Computed values

Zn$_3$V$_2$O$_8$ in #64 was studied in DFT-HSE06, where its computed minimum direct band gap equals 4.60 eV, its crystallographic density D$_x$ equals 4.86 g/cm^3 and its energy relative to competing phases equals 29 meV per atom. When Zn3V2O8 (Cmce) is measured, the band gap is 2.96 eV (powder, UV-vis absorption edge with integrating sphere) and the density is 5000 kg/m³.

Within DFT-r2SCAN, zinc blende GaAs is found to have a computed minimum direct band gap of 0.91 eV. Experiment gives it a band gap of 1.43 eV (sphalerite, at Γ).

m-Li$_2$ZrO$_3$ was studied in DFT-HSE06, where its computed minimum direct band gap equals 5.60 eV, its crystallographic density D$_x$ equals 4.20 g/cm^3 and its energy relative to competing phases equals 9 meV per atom. In the lab, Li2ZrO3 (C2/c) shows a smallest direct gap of 5.5 eV (powder, UV-vis diffuse reflectance) and a density of 4.15 g/cm³.

Within DFT-HSE06, YIr$_2$O$_6$ in #162 is found to have a computed minimum direct band gap of 0.89 eV.

Within DFT-HSE06, InAsTe in #62 is found to have a computed minimum direct band gap of 0.83 eV and a computed SOC-corrected band gap of 0.75 eV.

spinel CdGa$_2$O$_4$ in #227 was studied in DFT-HSE06, where its computed minimum direct band gap equals 3.50 eV. Experiment gives it a band gap of 3.5 eV (powder, diffuse reflectance).

Within DFT-HSE06, Cu2CdGeTeSe3 in Cm is found to have a computed minimum direct band gap of 0.80 eV.

Sr2CuFeO6 in Fm-3m was studied in DFT-HSE06, where its computed minimum direct band gap equals 0.84 eV.

Within r2SCANh, delafossite CuGaO2 in R-3m is found to have a computed minimum direct band gap of 3.35 eV, a crystallographic density D$_x$ of 6.34 g/cm^3 and an energy relative to competing phases of -20 meV per atom. When it is measured, the density is 6.034 g/cm³ (X-ray). When CuGaO2 (Pna21) is measured, the band gap is 1.47 eV (powder, diffuse reflectance absorption edge).

Within HSE06+D3, galena (PbS) in #225 is found to have a computed minimum direct band gap of 0.64 eV, a computed SOC-corrected band gap of 0.13 eV, a crystallographic density D$_x$ of 7.86 g/cm^3 and an energy relative to competing phases of -305 meV per atom. Measurements on PbS (Fm-3m) find a smallest direct gap of 0.41 eV (rocksalt, 300 K, direct), a band gap of 0.41 eV (powder, diffuse reflectance) and a density of 7.58 g/cm³ (galena, specific gravity).

Li2SnS3 in C2/c was studied in DFT-HSE06, where its computed minimum direct band gap equals 2.35 eV. When it is measured, the band gap is 2.38 eV.

Within DFT-HSE06, β-AgVO$_3$ in #8 is found to have a computed minimum direct band gap of 2.87 eV.

Within DFT-HSE06, CaRhTeO$_6$ in #149 is found to have a computed minimum direct band gap of 1.74 eV and a computed SOC-corrected band gap of 1.65 eV.

Si2BP in Pca21 was studied in DFT-HSE06, where its computed minimum direct band gap equals 0.42 eV.

Within r2SCAN+rVV10, Ag$_2$GeTeS$_2$ in #9 is found to have a computed minimum direct band gap of 0.88 eV.

K2P2S6 in Immm was studied in DFT-HSE06, where its computed minimum direct band gap equals 2.65 eV.

Within r2SCANh, double perovskite Sr$_2$CeIrO$_6$ is found to have a computed minimum direct band gap of 1.02 eV, a crystallographic density D$_x$ of 7.16 g/cm^3 and an energy relative to competing phases of 14 meV per atom. When Sr2CeIrO6 (P21/c) is measured, the band gap is 0.3 eV (activation fit to high-temperature resistivity).

Within DFT-HSE06, CdCN$_2$ in #122 is found to have a computed minimum direct band gap of 4.09 eV and a computed SOC-corrected band gap of 3.77 eV.

Within DFT-HSE06, Ca$_4$AsI$_5$ in #12 is found to have a computed minimum direct band gap of 2.86 eV, a computed SOC-corrected band gap of 2.78 eV, a crystallographic density D$_x$ of 3.87 g/cm^3 and an energy relative to competing phases of 9 meV per atom.

Ni$_2$V$_2$O$_7$ in #12 was studied in r2SCAN+U, where its computed minimum direct band gap equals 2.37 eV.

Within DFT-HSE06, BaLaAgSe$_3$ in #63 is found to have a computed minimum direct band gap of 2.54 eV.

In$_3$PTe$_3$ in #31 was studied in DFT-HSE06, where its computed minimum direct band gap equals 0.58 eV.

SrCd$_2$Cl$_6$ in #162 was studied in DFT-HSE06, where its computed minimum direct band gap equals 5.52 eV.

Within DFT-HSE06, CsDy$_5$S$_8$ in #12 (remark: 4f levels left out) is found to have a computed minimum direct band gap of 3.12 eV and a computed SOC-corrected band gap of 2.95 eV.